Calculated properties

Task: estimate the DFT-PBEsol result for lead scandium niobate (Amm2) (uniaxial [100] strain of +0.5%).
Answer: lattice parameter a 8.073 Å, b-axis length 5.785 Å, c-axis lattice parameter 5.884 Å, density ρ 7.835 g/cm^3, ⟨dNN⟩ 2.032 Å and smallest first-neighbour distance of niobium 1.865 Å

Q: What does PBE+D3(BJ) give for AlB3N4 (Imm2) (under 8 GPa)?
A: The lattice parameter a is 2.616 Å, the b-axis length is 11.11 Å, the c-axis lattice parameter is 4.688 Å, the density ρ is 2.814 g/cm^3, the ⟨dNN⟩ is 1.490 Å and the smallest first-neighbour distance of boron is 1.358 Å.

In the lab, ZrO2 (Fm-3m) shows a = 5.11 Å (cubic) and a density of 5.89 g/cm³ (cubic, single crystal, synthetic gem cubic zirconia).
Task: estimate the DFT-PBEsol result for fluorite zirconium dioxide.
Answer: lattice parameter a 5.067 Å, density ρ 6.291 g/cm^3 and ⟨dNN⟩ 2.194 Å

Experimentally, Cr2AlB2 (Cmmm) has a = 2.939, b = 11.06, c = 2.971 Å (powder X-ray diffraction, on the paper's own axes).
Task: estimate the DFT-PBEsol result for Cr2AlB2 (Cmmm) (+1% (100) biaxial strain).
Answer: lattice parameter a 2.890 Å, b-axis length 11.09 Å, c-axis lattice parameter 2.930 Å, density ρ 5.398 g/cm^3, ⟨dNN⟩ 2.016 Å and smallest first-neighbour distance of chromium 2.151 Å

Task: estimate the r2SCAN+rVV10 result for Sn2WMoSe8 (Imm2).
Answer: lattice parameter a 3.532 Å, b-axis length 25.71 Å, c-axis lattice parameter 6.126 Å, density ρ 6.860 g/cm^3, ⟨dNN⟩ 2.632 Å and smallest first-neighbour distance of molybdenum 2.589 Å

Measurements on BaRu2As2 (I4/mmm) find a = 4.152, c = 12.25 Å (ThCr2Si2-type tetragonal, 300 K, powder XRD).
Q: What does DFT-PBEsol give for ThCr2Si2-type BaRu2As2?
A: The lattice parameter a is 4.146 Å, the c-axis lattice parameter is 12.05 Å, the density ρ is 7.845 g/cm^3 and the ⟨dNN⟩ is 2.615 Å.

In the lab, YN (Fm-3m) shows a = 4.877 Å (NaCl type, 296 K) and a density of 5.89 g/cm³ (X-ray density).
Task: estimate the DFT-r2SCAN result for B1 yttrium mononitride.
Answer: lattice parameter a 4.896 Å, density ρ 5.824 g/cm^3, ⟨dNN⟩ 2.448 Å, smallest first-neighbour distance of nitrogen 2.448 Å and longest N–neighbour distance in the first coordination sphere 2.448 Å

In the lab, ScRu2 (P63/mmc) shows a = 5.195, c = 8.525 Å (MgZn2 type (C14)).
Task: estimate the DFT-r2SCAN result for C14 ScRu2.
Answer: lattice parameter a 5.100 Å, c-axis lattice parameter 8.630 Å, density ρ 8.443 g/cm^3 and ⟨dNN⟩ 2.673 Å

Task: estimate the DFT-PBE result for CdZnIn4O8 (F-43m).
Answer: lattice parameter a 9.201 Å, density ρ 6.525 g/cm^3 and ⟨dNN⟩ 2.158 Å

Experiment gives Y2Mn2O7 (Fd-3m) a = 9.913 Å.
Q: What does DFT-PBEsol give for Y2Mn2O7 (Fd-3m) (spins ferromagnetic)?
A: The lattice parameter a is 9.855 Å, the density ρ is 5.548 g/cm^3 and the ⟨dNN⟩ is 1.967 Å.

Task: estimate the DFT-PBE result for Li3Fe3NbO8 (R-3m).
Answer: lattice parameter a 6.030 Å, c-axis lattice parameter 14.91 Å, density ρ 4.342 g/cm^3 and ⟨dNN⟩ 2.056 Å

Q: What does DFT-r2SCAN give for WMo2N3 (P-6m2)?
A: The lattice parameter a is 2.849 Å, the c-axis lattice parameter is 17.16 Å, the density ρ is 11.51 g/cm^3 and the ⟨dNN⟩ is 2.169 Å.

Q: What does DFT-PBEsol give for HfZr3O8 (P-4m2) (-0.75% biaxial strain in the (001) plane)?
A: The lattice parameter a is 3.553 Å, the c-axis lattice parameter is 10.37 Å, the density ρ is 7.358 g/cm^3, the ⟨dNN⟩ is 2.065 Å, the smallest first-neighbour distance of oxygen is 2.060 Å and the longest O–neighbour distance in the first coordination sphere is 2.067 Å.

Q: What does DFT-PBEsol give for La3ReO8 (Cmcm)?
A: The lattice parameter a is 8.627 Å, the b-axis length is 12.33 Å, the c-axis lattice parameter is 6.208 Å, the density ρ is 7.351 g/cm^3, the ⟨dNN⟩ is 2.076 Å and the smallest first-neighbour distance of rhenium is 1.840 Å.

Q: What does DFT-PBEsol give for ScInN2 (Pmm2) (-0.75% (001) biaxial strain)?
A: The lattice parameter a is 3.213 Å, the b-axis length is 4.551 Å, the c-axis lattice parameter is 9.669 Å, the density ρ is 6.615 g/cm^3, the ⟨dNN⟩ is 2.243 Å and the smallest first-neighbour distance of nitrogen is 2.195 Å.

Q: What does DFT-PBE give for LuCu6Al6 (Immm) (+0.8% biaxial strain in the (001) plane)?
A: The lattice parameter a is 5.117 Å, the b-axis length is 8.643 Å, the c-axis lattice parameter is 8.671 Å, the density ρ is 6.218 g/cm^3, the ⟨dNN⟩ is 2.602 Å and the smallest first-neighbour distance of copper is 2.523 Å.